First-principles data

| formula | symmetry | case | lab value | theory | remark | E_f [eV/atom] |
|---|---|---|---|---|---|---|
| TaMo6Cr | Cm, monoclinic | - | - | GGA-PBEsol | - | -0.02 |
| Fe5Al2C3 | R-3m, rhombohedral | - | - | GGA-PBEsol | - | -0.04 |
| Co4IrNiAl2 | Cmmm, orthorhombic | - | - | r2SCAN-L | doubtful: it includes the strain energy of another functional's geometry | -0.22 |
| Ag4Ru5 | I4/mmm, tetragonal | - | - | DFT-LDA | doubtful: it includes the strain energy of another functional's geometry | 0.21 |
| TaRuFeIn | F-43m, cubic | - | - | RPA@r2SCAN | - | -0.19 |
| ordered Si0.5Ge0.1Sn0.4 | R3m, rhombohedral | - | - | DFT-LDA | - | 0.11 |
| UPdZn | P-62m, hexagonal | - | - | GGA-PBEsol | not the ground state | -0.14 |
| Na5InF8 | R-3m | started as C2/m | - | r²SCAN | - | -2.94 |
| Ba3Sr2PbO6 | C2 | - | - | rMS-RPBEl | doubtful: it includes the strain energy of another functional's geometry | -2.21 |
| Cu2CrSe4 | P-42m, tetragonal | - | - | HSE | doubtful: it includes the strain energy of another functional's geometry | -0.14 |
| Na2YSbO4 | P2/m | - | - | GGA-PBEsol | - | -2.12 |
| Nb3WFe2 | P4/mmm, tetragonal | FM | - | vdW-DF-cx | doubtful: it includes the strain energy of another functional's geometry | -0.01 |
| SnGe2SeTe2 | Immm, orthorhombic | - | - | PET-OMat-S (machine-learned potential) | - | -0.18 |
| NaAgF2 | Pmma | - | - | r²SCAN | - | -2.02 |
| LaYFe2CSi2 | Cm, monoclinic | - | - | PET-OMat-S (machine-learned potential) | - | -0.64 |
| Cr2Ti3Hf2N7 | R3m, rhombohedral | - | - | PET-OMat-S (machine-learned potential) | - | -1.39 |
| Sn3Ge2Si | P3m1, trigonal | - | - | MACE-MPA-0 (machine-learned potential) | - | 0.11 |
| MnCo3Al2Ga2 | P4mm | - | - | GGA-PBEsol | - | -0.42 |
| HfZrMo2Si2 | Pmn21, orthorhombic | - | - | PET-MAD-S 1.6 (machine-learned potential) | - | -0.76 |
| Sr2Y4Au4ZnAgIn6 | Imm2, orthorhombic | - | - | r2SCAN+rVV10 | doubtful: it includes the strain energy of another functional's geometry | -0.71 |
| AuNi2InSn4 | P-3m1, trigonal | - | - | HSE | - | -0.17 |
| MgCdC2N4 | R-3m, rhombohedral | - | - | PET-OMat-S (machine-learned potential) | - | -0.34 |
| YSO | Cm, monoclinic | - | - | HSE | - | -2.42 |
| Ru7PtNi2 | P3m1 | - | - | TM | doubtful: it includes the strain energy of another functional's geometry | 0.08 |
| Ta3SnO8 | P2, monoclinic | - | - | rMS-RPBEl | doubtful: it includes the strain energy of another functional's geometry | -2.19 |
| scandium oxyorthosilicate | Pnma, orthorhombic | - | - | MACE-MPA-0 (machine-learned potential) | - | -3.41 |
| IrCo3Si8 | Cmmm, orthorhombic | - | - | r²SCAN | - | -0.43 |
| Ge6SSeTe4 | P-3m1, trigonal | - | - | revTPSS | - | -0.13 |
| La2MoO6 | I-42m, tetragonal | - | - | WC | - | -3.04 |
| Mg2Y3Ga | P-3m1, trigonal | - | - | HSE | - | -0.33 |
| Cd3MgS3Se | P4/mmm, tetragonal | - | - | GGA-PBEsol | - | -0.72 |
| Zr2Al3 | Cmcm | - | Zr2Al3 (orthorhombic Zr2Al3 type (oF40), Fdd2): formation enthalpy = -298 kJ/mol (298 K, solution calorimetry in liquid Al) | vdW-DF3-opt1 | doubtful: it includes the strain energy of another functional's geometry | -0.48 |